First-principles data

Formula	Space group	Functional	Remark	Result	measured
monoclinic GaTe	C2/m	r2SCAN+rVV10	-	theoretical least direct gap 1.33 eV	band gap = 1.65 eV (room-temperature photoluminescence peak)
PbVO3Cl	Pnma	PBE0	-	theoretical band gap 4.19 eV	band gap = 2.25 eV (powder, diffuse reflectance)
La2ZrS5	Pnma	SCAN	-	volume 22.1 Å³/atom	volume = 21.71 Å³/atom (100 K, diffraction)
BaCuSeF	P4/nmm	BLYP	-	lattice constant a 4.343 Å; lattice constant c 9.432 Å	a = 4.239, c = 9.122 Å
B2 TiFe	-	vdW-DF3-opt2	-	spin moment of Ti 0.00 μB; spin moment of Fe 0.00 μB	-
cubic perovskite KZnF3	-	revPBE	-	bulk modulus 61 GPa	bulk modulus = 77.6 GPa (from measured elastic constants)
Ti-Rh compound TiRh	P4/mmm	SCAN	-	lattice constant a 2.924 Å; lattice constant c 3.405 Å	a = 2.988, c = 3.35 Å (diffraction)
ferroelectric LiNbO3	-	vdW-DF-cx	-	bulk modulus 115 GPa	bulk modulus = 114.9 GPa (trigonal, single crystal, 293 K, Hill average of single-crystal constants, adiabatic, resonance)
Pb7O4(BO3)Br3	C2/c	BEEF-vdW	it relaxed far from the starting structure	lattice constant a 17.109 Å; lattice constant b 9.122 Å; lattice constant c 22.199 Å; cell angle β 98.04 degrees	-
skutterudite IrAs3	-	OFR2	-	bulk modulus 149 GPa	bulk modulus = 150 GPa (skutterudite)
defect chalcopyrite CdGa2S4	I-4	rev-vdW-DF2	-	theoretical band gap 2.06 eV	band gap = 3.44 eV (single crystal, photoelectric measurements)
Ca12Al14O33 (calcium aluminum oxide)	I-4	BEEF-vdW	-	lattice constant a 12.147 Å; lattice constant c 12.040 Å	-